Calculations on aluminum monotelluride (AlTe) (space group R-3m, #166) (-0.75% (0001) biaxial strain) with PET-OMat-S+D3(BJ) (machine-learned potential) yield a mean atomic volume of 30.3 Å^3/atom. With DFT-LDA, we obtain for Ge2LaPdSi (space group I4mm, #107) (-1% (100) biaxial strain) a mean atomic volume of 18.7 Å^3/atom. Calculations on AgBa2O4 (space group I4/mmm, #139) with DFT-LDA yield a mean atomic volume of 15.2 Å^3/atom. Calculations on Al4Ir2Rh (space group R-3m, #166) with SevenNet-l3i5 (machine-learned potential) yield a mean atomic volume of 15.1 Å^3/atom. Calculations on AuBaGeSr (space group R3m, #160) with optB88-vdW yield a mean atomic volume of 37.5 Å^3/atom. With GGA-PBEsol, we obtain for WRu (space group Pmma) a mean atomic volume of 14.5 Å^3/atom. Calculations on GePt2 (space group I4/mmm, #139) with GGA-PBEsol yield a mean atomic volume of 16.4 Å^3/atom. Calculations on F6MgPb (space group R-3, #148) with optB88-vdW yield a mean atomic volume of 13.5 Å^3/atom. Experimentally, it has a volume of 13.88 Å³/atom (diffraction). Calculations on At6GaIn (space group C2, #5) with DFT-LDA yield a mean atomic volume of 39.1 Å^3/atom. With GGA-PBEsol, we obtain for BeSnSb2 (space group I-42d) a mean atomic volume of 27.7 Å^3/atom. With GGA-PBEsol, we obtain for tricalcium aluminate (Ca3Al2O6) (space group I4/mmm, #139) (under 6 GPa) a mean atomic volume of 11.0 Å^3/atom. Experimentally, Ca3Al2O6 (Pm-3m) at ambient pressure has a volume of 13.43 Å³/atom (diffraction). With WC, we obtain for antifluorite potassium sulphide (under uniaxial strain of +1% in the [111] direction) a mean atomic volume of 32.9 Å^3/atom. In experiments on unstrained K2S (Fm-3m), the volume is 33.65 Å³/atom (diffraction). Calculations on La2OSe2 (space group Ibam) with GGA-PBEsol yield a mean atomic volume of 23.5 Å^3/atom. With rVV10, we obtain for Co2CrS4 (space group P-42m, #111) a mean atomic volume of 19.0 Å^3/atom. With GGA-PBEsol, we obtain for C2PbSi5 (space group Cm, #8) a mean atomic volume of 15.8 Å^3/atom. With SOGGA11, we obtain for Na3Cu2AuC6 (space group C2/m) a mean atomic volume of 20.9 Å^3/atom. With DFT-LDA, we obtain for CSi2 (space group P2/m, #10) a mean atomic volume of 12.5 Å^3/atom. Calculations on zirconium silicate (ZrSiO4) (space group P4/nbm, #125) with r²SCAN yield a mean atomic volume of 9.8 Å^3/atom. When ZrSiO4 (I41/amd) is measured, the volume is 10.94 Å³/atom (diffraction). With PET-OMAD-S (machine-learned potential), we obtain for SnPbSi2O8 (space group C2/m) a mean atomic volume of 10.4 Å^3/atom. With HISS, we obtain for Ta2V2WCr (space group P4mm) a mean atomic volume of 14.8 Å^3/atom. With GGA-PBEsol, we obtain for Co5Zr (space group F-43m, #216) a mean atomic volume of 12.1 Å^3/atom. Calculations on NiSiV (space group C2/m, #12) with HSE03 yield a mean atomic volume of 12.1 Å^3/atom. Calculations on Y3CuIn2Al3 (space group P-62m) with PET-OMAD-S (machine-learned potential) yield a mean atomic volume of 21.1 Å^3/atom. Calculations on CsPdO6Cl (space group P312) with DFT-LDA yield a mean atomic volume of 14.6 Å^3/atom.